Calculated properties

compound & case & functional & remark & computed widest gap near the Fermi level [eV] & computed gap between filled and empty levels [eV] & observed \\
\hline
tetragonal SrTiO$_{3}$ & cadmium dopant on a titanium site (Cd$_{\mathrm{Ti}}$), 1-in-8 replacement & optB86b-vdW & doubtful: the moment doesn't fit the electron count, so bands are partly filled on this k-mesh & 1.588 & 0.000 & undoped SrTiO3 (perovskite, I4/mcm): band gap 3.26 eV (single crystal, 3 K, optical absorption) \\